Ba4P2O in Cmce, +1% biaxial strain in the (001) plane, other dimensions held
functional: HSE06
theoretical band gap: 1.63 eV

In3Ga3As2Sb4 in P3m1
functional: r²SCAN+rVV10
theoretical band gap: 0.00 eV

orthorhombic PbZnSe2 in Pmn21, #31, at the lattice parameters of HgZnSe2
functional: evGW@r²SCAN
remark: doubtful: a control may not isolate what it is meant to, or may not be quite as described
theoretical band gap: 1.07 eV

MgCa3O4 in P-43m
functional: AM05
theoretical band gap: 3.02 eV

hexagonal CsNaS in P-6m2, #187
functional: GGA-PBEsol
theoretical band gap: 1.90 eV

tetragonal BaAuInGe2 in I-4m2, #119, at the lattice parameters of BaAuAgGe2
functional: SCAN+rVV10
theoretical band gap: 0.00 eV

GaScIn2N4 in Cm, +2% biaxial strain in the (100) plane, other dimensions held
functional: LAK
theoretical band gap: 1.66 eV

Na4H3F in I4/mmm
functional: GGA-PBEsol
theoretical band gap: 3.79 eV

MgZn5S3Se3 in P3m1, on the lattice of CdZn5S3Se3
functional: HSE06
theoretical band gap: 2.53 eV

rhombohedral boron suboxide in R-3m, #166, under 2 GPa pressure
functional: PBEsol+D3(BJ)
theoretical band gap: 1.90 eV

monoclinic Sc2GaAlN4 in C2/m, #12, under 4 GPa pressure
functional: LDA
theoretical band gap: 0.96 eV

Zr4C3P in Pm-3m
functional: HSE06
theoretical band gap: 0.00 eV

monoclinic GaCl2Br in C2/m, #12, under 1.5 GPa pressure
functional: HSE06+D3
theoretical band gap: 5.09 eV

cubic MgPdCuGa in F-43m, #216, at the lattice parameters of MgPdCuSi
functional: HSE06
theoretical band gap: 0.00 eV

hexagonal Au5Ag in P-62m, #189, shear strain of +0.75% between the [0001] and [11-20] directions
functional: r²SCAN+SOC
theoretical band gap: 0.00 eV

monoclinic La6P2Se3S in C2, #5
functional: r²SCAN
theoretical band gap: 0.00 eV

monoclinic Sr2N2Cl in C2/c, #15, biaxially strained by -2% in the (001) plane
functional: HSE06
theoretical band gap: 0.00 eV

trigonal B6AsN5 in P31m, #157
functional: HSE06
theoretical band gap: 4.78 eV

tetragonal SrCu2O2 in I41/amd, #141, under uniaxial strain of -1% in the [001] direction
functional: HSE06
theoretical band gap: 3.24 eV
experiment: unstrained SrCu2O2 (I41/amd): band gap 3.3 eV

α-tungsten(VI) oxide in P4/ncc, #130, biaxially strained by +2% in the (001) plane
functional: HSE06
theoretical band gap: 1.70 eV
experiment: unstrained WO3 (phase not stated): band gap 2.6 eV (direct)

rhombohedral ordered SnSe0.5S1.5 in R-3m, #166, biaxially strained by +1.2% in the (0001) plane
functional: HSE06
theoretical band gap: 1.55 eV

rhombohedral Ru2NiCu in R-3m, #166
functional: HISS
theoretical band gap: 0.00 eV

monoclinic LaIn2BiTe2S2 in P2/m, #10
functional: r²SCAN+SOC
theoretical band gap: 0.00 eV

monoclinic indium sulfide bromide in C2/m, #12
functional: DD-PBE0
theoretical band gap: 3.60 eV

tetragonal CsMg4PAs2 in P4/mmm, #123, biaxially strained by -1% in the (100) plane
functional: r²SCAN
theoretical band gap: 1.66 eV

Cs2Na2OI2 in I4/mmm
functional: LDA
theoretical band gap: 1.44 eV

tetragonal ordered Cd0.4Zn0.6Te in I-4m2, #119, shear strain of +2.4% between the [100] and [001] directions
functional: HSE06
theoretical band gap: 1.76 eV
experiment: Cd0.4Zn0.6Te (alloy, zinc blende, F-43m): optical gap 1.7 eV (film, direct; thermally evaporated, annealed at 400 C in Ar, UV-VIS-NIR spectroscopy)

rhombohedral SrAuNiZn in R3m, #160
functional: HSE06
theoretical band gap: 0.00 eV

monoclinic BiGaSe2Te in P21/m, #11, under 3 GPa pressure
functional: HSE06+D3(BJ)
remark: doubtful: the gap is so narrow that the bands may be crossed or inverted
theoretical band gap: 0.14 eV

monoclinic Ag6In in C2/m, #12
functional: HSE06
theoretical band gap: 0.00 eV

monoclinic Ag2Al2TeSe3 in C2, #5
functional: DSH
theoretical band gap: 2.64 eV

tetragonal CuHg2AlSe4 in I-4, #82, at the lattice parameters of CuHg2AlS4
functional: HSE06
theoretical band gap: 1.30 eV